1. Na4HgAs2 (space group R-3m, no. 166): PBE0 computed bandgap 1.8 eV
2. ordered InGa0.5Al0.5S3 (space group Cm, no. 8): DFT-PBE mean distance between the S site and its first-shell neighbors 2.466 Å
3. Ge2SiN4 (space group R3m, no. 160): DFT-HSE06 computed bandgap 3.2 eV
4. Pt3Pb2TeS (space group R3m, no. 160), -0.5% [0001] uniaxial strain: PET-OMAD-S (machine-learned potential) (remark: doubtful: it relaxed to a cell whose proportions differ from the given one's by over 8%) volume per atom 22 Å³/atom
5. ordered Zr0.5Ti0.5O2 (space group C2/m, no. 12), (010) plane strained biaxially by +1.5%, remaining dimensions unchanged: PET-OMat-S (machine-learned potential) (remark: without LO-TO splitting) highest-frequency Γ mode without LO–TO splitting 801 cm⁻¹; vs measured: unstrained Zr0.5Ti0.5O2 (zirconium titanate, Zr/Ti disordered, Pbcn): highest zone-centre phonon = 790 cm⁻¹ (powder, Raman spectroscopy)
6. K2WO4 (space group Fd-3m, no. 227): DFT-PBEsol computed bandgap 4.7 eV
7. KLaSn2O6 (space group P4/mmm, no. 123), +1.6% (001) biaxial strain: DFT-PBEsol elastic strain energy 6.221 meV per atom, direction-averaged in-plane stress σip (positive for tension) 4.753 GPa
8. CsRbO (space group F-43m): DFT-PBE volume per atom 30 Å³/atom
9. Lu5Co2In4 (space group Pbam): DFT-PBE heat of formation -0.4 eV per atom
10. PbTiO2S (space group P4mm): DFT-PBEsol volume per atom 16 Å³/atom
11. YAlO3 (space group R-3c, no. 167), +1.5% (0001) biaxial strain: DFT-PBEsol elastic strain energy 6.543 meV per atom, direction-averaged in-plane stress σip (positive for tension) 7.131 GPa
12. ordered Sn0.375Si0.625 (space group C2/c, no. 15): PET-OMAD-S (machine-learned potential) volume per atom 25 Å³/atom
13. CsCl-type RuSi (space group Pm-3m, no. 221): DFT-PBE electronic density of states near the Fermi level (within about 0.2 eV) 0.127 states/eV per atom, energy per atom referenced to the P213 structure 2.97 meV per atom
14. MgPbSn (space group Fmmm, no. 69): DFT (LDA) volume per atom 25 Å³/atom
15. B1 AlN: DFT (LDA) incompressibility 267 GPa; vs measured: bulk modulus = 295 GPa (powder, diamond anvil cell equation of state)
16. OsPt2 (space group Immm, no. 71): DFT-PBE heat of formation 0.1 eV per atom
17. InGaAlP3 (space group Cm, no. 8), -0.8% (100) biaxial strain: GFN1-xTB (tight binding) volume per atom 23 Å³/atom
18. Pt3Zn3Ge2 (space group R3m, no. 160): DFT-PBEsol electronic density of states near the Fermi level (within about 0.2 eV) 0.389 states/eV per atom
19. TaMo (space group Cmmm): DFT-PBE maximum distance from Mo to its first-shell neighbors 2.837 Å
20. LaFeAl2O6 (space group P4/mmm): DFT-r2SCAN net magnetic moment μ 0.5 Bohr magnetons per atom
21. Cu2SeBr2 (space group Pmmm, no. 47), at a pressure of 1 GPa: r2SCAN+D3(BJ) maximum distance from Se to its first-shell neighbors 2.358 Å, dilatation ΔV/V -6.137 %
22. GaSe, two-dimensional crystal, under an in-plane biaxial strain of +1.5%: PBE0@PBE ionisation energy 6.5 eV
23. TiTaCoAl5 (space group P4/mmm): SevenNet-l3i5 (machine-learned potential) lowest zone-center optical phonon frequency (negative if imaginary) -36.00 cm⁻¹
24. Zr8Al2C3N3 (space group P-3m1, no. 164): MACE-MPA-0 (machine-learned potential) (remark: without LO-TO splitting) highest-frequency Γ mode without LO–TO splitting 553 cm⁻¹